Simulation summary

Calculations on intermetallic Ca3MgCu [P21/m, no. 11] with r2SCAN yield a partial DOS of Ca 3d states at EF per eV and Ca atom of 0.69 and a partial DOS of Cu 3d states at EF per eV and Cu atom of 0.057. With r2SCAN, we obtain for scandium gallium silicide (Sc4Ga3Si) [Pmm2, no. 25] a closest Ga–Si contact distance of 2.49 Å, a nearest-neighbour Ga–Ga distance of 2.52 Å, a closest Sc–Si contact distance of 2.82 Å and a closest Sc–Ga contact distance of 2.83 Å. Calculations on Lu3CmS6 [P21/m, no. 11] with r2SCAN yield a closest Lu–S contact distance of 2.60 Å and a shortest Cm–S bond length of 2.85 Å. Calculations on BaSiTeO6 [P-31c, no. 163] with r2SCAN yield a compression modulus of 117 GPa. Calculations on strontium rhodium platinum nitride (Sr2RhPtN) [P4/mmm, no. 123] with r2SCAN yield a magnitude of the spin contribution to the rhodium magnetic moment in the presence of SOC of 0.17 μB. Calculations on intermetallic Pd6CuSn [P4/mmm, no. 123] with r2SCAN yield a copper electric field gradient (Vzz) of 0.22 ×10²¹ V/m², a Cu quadrupolar asymmetry parameter ηQ of 0.00, an absolute value of the nuclear quadrupole coupling constant of copper of 1.17 MHz, a frequency of the uppermost Cu NQR line of 0.584 MHz, a tin electric field gradient (Vzz) of -2.56 ×10²¹ V/m² and a Sn quadrupolar asymmetry parameter ηQ of 0.00. With r2SCAN, we obtain for intermetallic Y3Zn2Al3 [Cmcm, no. 63] a magnetization of 0.055 T and a spin polarization at the Fermi level of 34 %. Calculations on MnTiO3 [Cmcm] with r2SCAN+U yield an electron density-of-states effective mass of 2.6 mₑ, a 300 K effective density of conduction-band states NC of 1e+20 cm^-3, an energy distance to the next-lowest conduction band with the same spin orientation of 0.10 eV, a hole effective mass of 1.5 mₑ, a hole density-of-states effective mass of 2.6 mₑ and a Nv at 300 K of 1e+20 cm^-3. Calculations on tantalum dioxide (TaO2) [Pbca, no. 61] with GW (G₀W₀@HSE06) yield a calculated band gap of 0.69 eV. Experimentally, TaO2 (P42/mnm) has a band gap of 0.3 eV (film, spectroscopic ellipsometry). With r2SCAN, we obtain for rubidium cadmium hydride (Rb2CdH4) [Pnma, no. 62] a ΔE(VB1–VB2) of 0.00 eV. With r2SCAN+rVV10, we obtain for AlC3N3Cl6 [P-1, no. 2] a ⟨q_Bader⟩(Al) of 2.47 e, a ⟨q_Bader⟩(C) of 1.34 e, a ⟨q_Bader⟩(N) of -1.29 e and a ⟨q_Bader⟩(Cl) of -0.44 e. With r2SCAN, we obtain for Ag2Ta3TeS6 [Amm2, no. 38] an average Bader volume per Ag atom of 21.4 Å^3, an average Bader volume per Ta atom of 12.9 Å^3, an average Bader volume per Te atom of 30.6 Å^3 and an average Bader volume per S atom of 20.5 Å^3. Calculations on lanthanum iridium gallium silicide (LaIr2GaSi) [I4mm, no. 107] with r2SCAN yield a maximum ρλ over the transport axes of 23.9 ×10⁻¹⁶ Ω m². Calculations on TaNb2WSe8 [Imm2] with r2SCAN+rVV10 yield a formation energy per atom of -0.88 eV atom⁻¹. With r2SCAN, we obtain for hafnium platinum gallium antimonide (Hf2Pt2GaSb) [I-42d, no. 122] a G-modulus of 67.4 GPa, a Young's modulus of 176 GPa, a lateral contraction ratio ν of 0.31, a volumetric mass density of 12.7 g/cc, a modulus of hydrostatic compression of 153 GPa and a universal elastic anisotropy (AU) of 0.22. Calculations on samarium cobalt silicide (SmCo9Si2) [I41/amd, no. 141] with r2SCAN yield a net moment of the non-4f electrons of 12.79 μB per formula unit, a μ₀M (excl. 4f moments) of 1.01 T and a percent spin polarization at the Fermi level excluding 4f moments of -29. With r2SCAN, we obtain for strontium thorium uranium nitride (Sr3Th2UN6) [C2/m, no. 12] a density of states at the Fermi level with spin-orbit coupling of 0.30 per eV per atom. With r2SCAN, we obtain for intermetallic HfMoFe [Imma, no. 74] a formation energy per atom of -0.08 eV atom⁻¹. With r2SCAN, we obtain for zinc hafnium nitride (ZnHfN2) [R-3m, no. 166] an electron density-of-states effective mass of 3.1 mₑ, a 300 K effective density of conduction-band states NC of 1.4e+20 cm^-3, a gap to the next-higher conduction band of 1.99 eV, a hole effective mass of 0.62 mₑ, a hole density-of-states effective mass of 1.0 mₑ and a Nv at 300 K of 2.5e+19 cm^-3. With r2SCAN, we obtain for strontium germanide (Sr2Ge3) [Cmcm, no. 63] an optical absorption per unit volume of a small spherical particle in water between 400 and 700 nm of 13 μm²/μm³ and an optical absorption per unit volume of a small spherical particle in water between 700 and 1350 nm of 10 μm²/μm³. With r2SCAN+rVV10, we obtain for PuIF [P4/nmm, no. 129] a closest Pu–F contact distance of 2.56 Å and a closest Pu–I contact distance of 3.30 Å. Calculations on CeRu3Si2 [P6/mmm] with r2SCAN yield a formation energy per atom of -0.69 eV atom⁻¹. With HSE06, we obtain for scandium plutonium chloride (ScPu2Cl6) [C2/m, no. 12] a calculated band gap of 0.41 eV. With r2SCAN+U, we obtain for thallium cadmium nickel fluoride (Tl3CdNi2F9) [P-3m1, no. 164] an effective mass of electrons of 0.71 mₑ.